Calculated properties

tetragonal RbPd₂Ge₂ [I4/mmm] was studied in r²SCAN, where its E_form equals -0.36 eV atom⁻¹.
Within r²SCAN, monoclinic Pb₂CdWO₆ [Pc] is found to have an average volume per atom of 14.3 A^3/atom.
orthorhombic Gd₂OsB₆ [Pbam] was studied in r²SCAN, where its average volume per atom equals 10.9 A^3/atom.
Within GGA-PBE, orthorhombic TaMnSi [Pnma] is found to have an E_form of -0.57 eV atom⁻¹.
triclinic Ba₂Ni₃F₁₂ [P1̄] (gap: HSE06, wavelength: 589, thickness: 500) was studied in r²SCAN+U with independent particles and HSE06's gap, where its high-frequency dielectric constant ε∞ in the independent-particle approximation equals 2.79.
monoclinic Cs₃Ti₄F₁₆ [C2/m] was studied in r²SCAN, where its calculated band gap equals 0.00 eV.
monoclinic Cr₅F₁₂ [C2/m] was studied in r²SCAN+U, where its E_form equals -2.80 eV atom⁻¹.
Measurements on ThOTe (P4/nmm) find an optical gap of 1.45 eV (at an unstated temperature, by optical absorption, on a single crystal) and a density of 9.72 g/cm³ (PbFCl type, X-ray density, X-ray diffraction). Within r²SCANh, tetragonal ThOTe [P4/nmm] is found to have a calculated direct band gap of 1.59 eV, a density of 8.54 g cm⁻³ and an energy above the convex hull of competing phases of -94 meV/atom.